DFT results

Q: What does r²SCAN give for Mg3Zr2Ge in Pmm2 (remark: without LO-TO splitting)?
A: The highest zone-center phonon is 363 cm⁻¹.

Q: What does PBEsol give for Zn2Ca2Ba in Cmmm (remark: without LO-TO splitting)?
A: The highest zone-center phonon is 173 cm⁻¹.

Q: What does r²SCAN give for YBaSe2F in P4/mmm (remark: without LO-TO splitting)?
A: The highest zone-center phonon is 423 cm⁻¹.

Q: What does r²SCAN give for wurtzite BeS in P63mc (-1% biaxial strain in the (0001) plane) (remark: without LO-TO splitting)?
A: The highest zone-center phonon is 613 cm⁻¹.

Task: estimate the r²SCAN result for AlAgS2 in P3m1 ((0001) biaxial strain, ε_∥ = +3%, ε_⊥ = 0) (remark: without LO-TO splitting).
Answer: highest zone-center phonon 413 cm⁻¹

Q: What does PBEsol give for Cd2Mg2STe2Se in Amm2 (remark: without LO-TO splitting)?
A: The highest zone-center phonon is 302 cm⁻¹.

Q: What does HSE06+D3 give for PtHf2S6 in P-3m1 (uniaxially strained by -2% along [11-20]) (remark: without LO-TO splitting)?
A: The highest zone-center phonon is 354 cm⁻¹.

Task: estimate the r²SCAN result for BaPbTe2 in R-3m (remark: without LO-TO splitting).
Answer: highest zone-center phonon 104 cm⁻¹

Q: What does PBEsol give for IrBa2O4 in I4/mmm ((110) in-plane biaxial strain of +0.5%) (remark: without LO-TO splitting)?
A: The highest zone-center phonon is 591 cm⁻¹.

Q: What does MACE-MPA-0 (machine-learned potential) give for GaInTe2 in I4/mcm (uniaxially strained by -0.5% along [100]) (remark: without LO-TO splitting)?
A: The highest zone-center phonon is 209 cm⁻¹.

In the lab, TaP (non-centrosymmetric body-centred tetragonal (NbAs type), I41md) shows a highest zone-centre phonon of 410.9 cm⁻¹ (single crystal, 300 K, polarized micro-Raman).
Task: estimate the PBEsol result for TaP in Pnma (remark: without LO-TO splitting).
Answer: highest zone-center phonon 399 cm⁻¹

Task: estimate the MACE-MPA-0 (machine-learned potential) result for Hf2Mg2AsP3 in Pm (P = 6 GPa) (remark: without LO-TO splitting).
Answer: highest zone-center phonon 333 cm⁻¹